Y2FeSbO7 (Imma) / r2SCAN+U / highest phonon frequency 799 cm-1 / mean phonon frequency 354 cm-1 / Debye temperature of the mean phonon frequency 680 K / widest phonon gap 0 cm-1 / zero point energy 65.9 meV/atom / isochoric specific heat at 298 K 0.452 J/(g K)
L12 TiAl₃ / DFT-r2SCAN / highest phonon frequency 367 cm-1 / mean phonon frequency 260 cm-1 / Debye temperature of the mean phonon frequency 499 K / widest phonon gap 0 cm-1 / zero point energy 48.4 meV/atom / isochoric specific heat at 298 K 0.677 J/(g K); vs observed: TiAl3 (I4/mmm): Debye temperature = 681 K (single crystal, 295 K, from elastic constants, ultrasonic velocities)
Ag4ZnF7 (C2/m) / DFT-r2SCAN (remark: has imaginary modes; may be too low, without LO-TO splitting) / highest phonon frequency 614 cm-1
Ca(N2H4)2(BH4)2 (C2/m) / r2SCAN+rVV10 / highest phonon frequency 3485 cm-1 / highest longitudinal phonon frequency at gamma 3485 cm-1 / mean phonon frequency 1226 cm-1 / Debye temperature of the mean phonon frequency 2352 K / widest phonon gap 912 cm-1 / zero point energy 228.0 meV/atom